Simulation summary

Crystal  Space group  Functional  Remark  Maximum zone-center phonon frequency (no LO-TO splitting) [cm⁻¹]  experiment
AgHgSBr  Pmma, No. 51  r2SCAN+rVV10  has imaginary modes; without LO-TO splitting  336  -
Tl₂Cu₂SnS₄  Ibam, No. 72  r2SCAN  without LO-TO splitting  345  -
AgInMo₂O₈  P3̄m1, No. 164  r2SCAN  has imaginary modes; without LO-TO splitting  977  -
ZnSnSbAs  R3m, No. 160  r2SCAN+rVV10  without LO-TO splitting  235  -
BaTaVO₆  P3, No. 143  r2SCAN  without LO-TO splitting  815  -
In₃GeO₆  Cmc2₁, No. 36  r2SCAN  without LO-TO splitting  699  -
HgIn  R-3m  r2SCAN  without LO-TO splitting  121  -
Ba6Te3SeS2  C2/m  r2SCAN+rVV10  without LO-TO splitting  171  -
CrGe2F6  C2/c  r2SCAN+U+rVV10  has imaginary modes; without LO-TO splitting  528  -
BaGa₂Ge₂O₈  C2/c, No. 15  r2SCAN  without LO-TO splitting  922  -
CsCdP₃O₉  Pnma, No. 62  r2SCAN  without LO-TO splitting  1354  -
AgCuP2O6  C2/c  r2SCAN  has imaginary modes; without LO-TO splitting  1252  -
SrZnSnF₆  P312, No. 149  r2SCAN  has imaginary modes; without LO-TO splitting  412  -
Hg₂CdSe₂S  Cmc2₁, No. 36  r2SCAN+rVV10  without LO-TO splitting  278  -
ReO₂  Pbcn, No. 60  r2SCAN  without LO-TO splitting  812  -
NdRh₄B₄  P4₂/nmc, No. 137  r2SCAN  without LO-TO splitting  719  -
MnCrF₅  C2/c, No. 15  r2SCAN+U  without LO-TO splitting  626  -
Na2SiO3  Cmc21  r2SCAN  without LO-TO splitting  1022  -
brannerite-type ZnV₂O₆  C2/m, No. 12  r2SCAN  without LO-TO splitting  950  highest zone-centre phonon 914 cm⁻¹ (powder, Raman)
Sr₂CuO₃  Immm, No. 71  r2SCAN  without LO-TO splitting  528  -
CdAs₂  Pna2₁, No. 33  r2SCAN+rVV10  without LO-TO splitting  265  -
Ca2GaGeN  P21/m  r2SCAN  without LO-TO splitting  662  -
alpha-CdSO4  Pmn21  r2SCAN  without LO-TO splitting  1139  -
BiCrSnO6  P42nm  r2SCAN+U  without LO-TO splitting  725  -